monoclinic NbPtAg3Pd [Pm], Pm ordering by SevenNet-0 (machine-learned potential) -> volume 16.8 A^3/atom
cubic BaBiO3 [Pm-3m] by DFT-PBEsol -> volume 16.5 A^3/atom; vs lab value: BaBiO3 (C2/m): volume 16.35 Å³/atom (diffraction)